{"formula": "Ti4Al2CN", "sg": "P-3m1, No. 164", "xc": "DFT-PBE", "calculated bandgap [eV]": 0.0}
{"formula": "chalcopyrite CuGaSe2", "sg": "I-42d", "case": "+1% uniaxial strain along [001]", "xc": "PBEsol+D3(BJ)", "mean atomic volume [Å³/atom]": 22, "experiment": "unstrained CuGaSe2 (I-42d): volume = 21.76 Å³/atom (293 K, diffraction)"}